DFT results

[HSE06] paramontroseite VO2 [Pnma], +5.4% shear strain between [001] and [100]: largest spin moment on one atom = 0.889 μB, energy relative to the unstrained cell = 4.613 meV/atom, shear stress = 2.554 GPa
[mBEEF] CrK2H5 [No. 123]: largest spin moment on one atom = 3.117 μB
[LDA] InGeCrF6 [No. 143], +1.5% [11-20] uniaxial strain, lateral dimensions fixed: largest spin moment on one atom = 2.699 μB
[HSE06] HgMn4SeTe4 [No. 82] (remark: not the ground state): largest spin moment on one atom = 4.622 μB
[TM] MoCrLa2O8 [No. 5], +3% [001] uniaxial strain, lateral dimensions fixed: largest spin moment on one atom = 1.685 μB
[PBEsol+SOC] SnNiF6 [No. 148], pressurized to 2.5 GPa: largest spin moment on one atom = 1.690 μB, largest orbital moment on one atom, in size = 0.167 μB
[r²SCAN] AlMnAgTe3 [No. 8] (remark: not the ground state): largest spin moment on one atom = 4.509 μB
[PBEsol] MnRb2CsO4 [No. 82], at the lattice parameters of CsRb2ReO4: largest spin moment on one atom = 1.456 μB
[HISS] PtNO2F6 [No. 65], pressurized to 3 GPa: largest spin moment on one atom = 0.551 μB
[PBE0] VMgI4 [No. 166]: largest spin moment on one atom = 2.837 μB
[HISS] TbNaO2 [No. 141]: largest spin moment on one atom = 5.908 μB
[HSE06] Pd7Mn [No. 225] (remark: not the ground state): largest spin moment on one atom = 4.498 μB, Poisson's ratio (Hill average) = 0.349, longitudinal speed of sound in a polycrystal = 4.630 km/s, transverse speed of sound in a polycrystal = 2.229 km/s, elastic Debye temperature = 302.4 K
[PBEsol] CrCo3 [Pm-3m] (remark: doubtful: a reported test of magnetic order or of stability may not show what is said of it): largest spin moment on one atom = 1.088 μB
[PBEsol+U] PbNiCu2O4 [No. 10], at the lattice parameters of Cu2NiSnO4: largest spin moment on one atom = 1.772 μB
[r2SCAN+rVV10] Mn2Fr2BrCl5 [No. 38], ε_[100] = +0.8%, uniaxial (remark: not the ground state): largest spin moment on one atom = 4.548 μB, energy relative to the unstrained cell = 0.312 meV/atom, uniaxial stress, positive in tension = 0.408 GPa
[r2SCAN+rVV10] SnMnNa2S4 [No. 82], biaxial ε∥ = +2%, (001) plane (remark: doubtful: it relaxed to a cell whose proportions differ from the given one's by over 8%): largest spin moment on one atom = 4.324 μB, energy relative to the unstrained cell = 1.559 meV/atom, mean in-plane stress, positive in tension = 0.562 GPa
[r2SCAN+rVV10] monoclinic nickel(II) tungstate, +3% biaxial strain in (100), no Poisson relaxation (remark: not the ground state): largest spin moment on one atom = 1.715 μB [experiment: unstrained NiWO4 (P2/c): ordered moment 2.25 μB (single crystal, for Ni, single-crystal neutron diffraction)]
[HSE06] MnTe (manganese(II) telluride) [No. 36]: largest spin moment on one atom = 4.617 μB [experiment: MnTe (hexagonal NiAs type, P63/mmc): ordered moment 4.8 μB (for Mn, neutron diffraction)]
[LDA+U] NiRe2O8 (nickel perrhenate) [No. 164], biaxial ε∥ = +3%, (0001) plane: largest spin moment on one atom = 1.792 μB, energy relative to the unstrained cell = 8.145 meV/atom, mean in-plane stress, positive in tension = 2.883 GPa
[revTPSS] cesium sodium iron chloride double perovskite, shear strain of +0.75% between the [001] and [110] directions: largest spin moment on one atom = 3.919 μB [experiment: unstrained Cs2NaFeCl6 (Fm-3m): ordered moment 3.4 μB (for Fe, 1.5 K, neutron powder diffraction)]
[TASK] PtVO4 [No. 109] (remark: not the ground state): largest spin moment on one atom = 1.118 μB
[PBEsol] BeMn2O3 [Imm2] (remark: not the ground state): largest spin moment on one atom = 4.065 μB
[LDA] CrGeF6 [No. 148]: largest spin moment on one atom = 3.728 μB
[mTASK] thortveitite-type cobalt(II) pyrophosphate: largest spin moment on one atom = 2.827 μB